1. HfMoSn2S8 (C2/m), at 0.5 GPa: hybrid DFT (HSE06) volume 23 Å³/atom
2. chalcopyrite silver aluminum selenide, under uniaxial strain of +2% in the [100] direction: PET-OMAD-S (machine-learned potential) strain energy per atom 0.916 meV per atom, uniaxial stress (tension positive) 0.648 GPa
3. NiP2 (Pnnm), on the lattice of NiAs2: revTPSS density of electronic states g(E) within roughly 0.2 eV on either side of the Fermi level 0.414 states/eV per atom
4. Ta2Nb2AsN3 (Pmm2): DFT-PBEsol volume 12 Å³/atom
5. GeSi3Sn2 (I-4m2), biaxially strained by +1% in the (001) plane: PET-OMat-S (machine-learned potential) average lattice thermal conductivity at 300 K 42.83 W m-1 K-1, 300 K lattice thermal conductivity (LTC) transverse to the c axis 48.17 W m-1 K-1, mean phonon thermal conductivity κph at 300 K, excluding phonon-isotope scattering 53.07 W m-1 K-1
6. FrScS2 (francium scandium sulfide) (P63/mmc): SG4 lowest optical phonon frequency at Γ (imaginary shown as negative) 38.01 cm-1, ε∞ (isotropic average) 6.424, zero-frequency electronic refractive index (directional average) 2.535, optical anisotropy Δn (ne − no) -0.158
7. GaSSe (Pmna): revTPSS effective mass of electrons 0.53 m₀
8. Sr3PtO4 (strontium platinum oxide) (I4/mmm): MACE-MPA-0 (machine-learned potential) elastic stiffness coefficient c44 3.29 GPa, Hill-averaged Poisson ratio 0.366
9. ScBiS2 (scandium bismuth sulfide) (C2/c), under uniaxial strain of -0.8% in the [010] direction: rMS-RPBEl density of electronic states g(E) within roughly 0.2 eV on either side of the Fermi level 0.121 states/eV per atom
10. pyrite-type nickel disulfide: DFT-PBEsol Hill-averaged Poisson ratio 0.324, aggregate compressional wave velocity VP 6.288 km/s, polycrystalline transverse sound velocity 3.211 km/s, Debye temperature from elastic wave velocities 444.2 K
11. Cu2GeMgSe4 (I-4): HLE17 effective mass of electrons 0.16 m₀
12. ZnInAlS4 (zinc indium aluminum sulfide) (I-4): DFT-PBEsol elastic stiffness coefficient c33 63.15 GPa, elastic stiffness coefficient c44 30.27 GPa, Hill-averaged Poisson ratio 0.265, aggregate compressional wave velocity VP 4.507 km/s, polycrystalline transverse sound velocity 2.548 km/s, Debye temperature from elastic wave velocities 302.2 K
13. GeHfNZr (P-6m2), same cell size and shape as HfZrSnN: LAK density of electronic states g(E) within roughly 0.2 eV on either side of the Fermi level 0.393 states/eV per atom
14. Nb2Zn intermetallic (P4/nmm): hybrid DFT (HSE06) theoretical E_gap 0.0 eV
15. NaAcPb2Se4 (sodium actinium lead selenide) (I4/mmm): DFT-PBEsol incompressibility 48 GPa
16. MgZnO2 (magnesium zinc oxide) (P63mc): hybrid DFT (HSE06) theoretical E_gap 3.3 eV; vs measured: MgZnO2 (alloy, P63mc): band gap 4.5 eV (film)
17. TiHf4AlC2 (titanium hafnium aluminum carbide) (P-6m2): MACE-MPA-0 (machine-learned potential) elastic stiffness coefficient c44 59.39 GPa, Hill-averaged Poisson ratio 0.274, aggregate compressional wave velocity VP 4.927 km/s, polycrystalline transverse sound velocity 2.750 km/s, Debye temperature from elastic wave velocities 356.4 K
18. CoPdO2 (palladium cobaltate) (R-3m), same cell size and shape as RhPdO2: DFT (r2SCAN) resistivity ρ at 300 K 17 micro-ohm cm; vs measured: CoPdO2 (delafossite 3R, R-3m): resistivity 3.1 μΩ cm (in the basal plane, 295 K, four-wire transport on focused-ion-beam-patterned crystal)
19. RbGaGeBr5Cl (P1): MACE-MPA-0 (machine-learned potential) volume 36 Å³/atom
20. MgBeGe2As4 (I-4): DFT-PBEsol incompressibility 65 GPa
21. MoV2N (molybdenum vanadium nitride) (C2/m): PBEsol+DMFT long-time d-shell moment in the paramagnet (maximum over sites) 0.179 Bohr magnetons, largest instantaneous d-shell magnetic moment 1.807 Bohr magnetons, quasiparticle mass renormalization 1.259
22. fluorite-type PtSn2: rMS-RPBEl volume 23 Å³/atom; vs measured: volume 22.19 Å³/atom (diffraction)
23. As2In6PSb3 (P3m1): PET-MAD-S 1.6 (machine-learned potential) ΔHf -0.3 eV per atom
24. TiCoMo intermetallic (Imma): hybrid DFT (HSE06) theoretical E_gap 0.0 eV
25. Sr2Cu2Zn intermetallic (Immm): optB86b-vdW (remark: doubtful: it includes the strain energy of another functional's geometry) ΔHf -0.1 eV per atom
26. Mo2SeTe3 (Pm), under uniaxial strain of +1.5% in the [100] direction: r2SCAN+D3(BJ) (remark: without LO-TO splitting) highest optical phonon frequency at Γ 315 cm-1
27. Ti4AlSn intermetallic (C2/m): DFT-PBEsol lowest optical phonon frequency at Γ (imaginary shown as negative) 119.7 cm-1, electron-phonon coupling constant λ 0.254, 300 K electron mean free path 5.463 nm
28. V2MoO8 (Cmm2): CHGNet 0.3.0 (machine-learned potential) volume 14 Å³/atom; vs measured: volume 13.18 Å³/atom (diffraction)
29. InTe (indium monotelluride) (Fmm2): DFT (LDA) (remark: doubtful: it includes the strain energy of another functional's geometry) ΔHf -0.3 eV per atom; vs measured: InTe (I4/mcm): formation enthalpy -17.2 kcal/mol (298 K)
30. alpha-copper gallium oxide, P = 10 GPa: DFT-PBEsol (remark: without LO-TO splitting) highest optical phonon frequency at Γ 753 cm-1; vs measured: CuGaO2 (rhombohedral delafossite, R-3m) at ambient pressure: highest zone-centre phonon 729 cm⁻¹ (Raman spectroscopy)
31. CaSn2Se3 (calcium tin selenide) (Immm): DD-RSH-CAM theoretical E_gap 0.7 eV
32. HfNb3C4 (hafnium niobium carbide) (Pm-3m): DFT-PBEsol (remark: without LO-TO splitting) highest optical phonon frequency at Γ 655 cm-1